Crystal; Space group; Case; Method; Remark; Calculated electronic band gap [eV]; experimental value
ordered Zr₀.₅Ti₀.₅O₂; Pmma; (001) plane strained biaxially by -1.5%; r2SCAN; -; 2.57; unstrained Zr0.5Ti0.5O2 (alloy, Pbcn): band gap = 3.65 eV (diffuse reflectance at room temperature)
Ga₃P₂As; I4̄m2; in the In₃P₂As lattice; PBE0; -; 0.54; -
ilmenite-type LiNbO3; R-3; -; GLLB-SC; -; 6.56; LiNbO3 (R3c): band gap = 4.0 eV (approximate value)
In₂GaYN₄; Pm; uniaxial [001] strain of +2%; r2SCAN; -; 1.00; -
PbSi2C3; Imm2; +2.4% uniaxial strain along [010]; PBE0@PBE; -; 1.91; -
Sr₂Mn₂O₅; Pbam; (010) plane strained biaxially by +1.5%; r2SCAN; not the ground state; 0.00; -
Cr₃NiAs₄; P3̄m1; -; PBEsol; -; 0.00; -
Cu3Ag3Sn2; P4mm; -4.5% biaxial strain in the (001) plane, other dimensions held; r2SCAN; -; 0.00; -
Fe₃CoNi₂; Pmmm; P = 2.5 GPa; PBE; -; 0.00; -
ordered AlTe₀.₅Se₀.₂₅S₀.₂₅; P3m1; -; r2SCAN+D3(BJ); -; 1.23; -
Pb₄Sn₂Bi₂O₁₃; Imm2; -; mBJ; -; 1.72; -
cubic gallium mononitride; -; (110) plane strained biaxially by +1.2%; LDA; -; 1.58; unstrained GaN (zincblende, F-43m): band gap = 3.3 eV (0 K)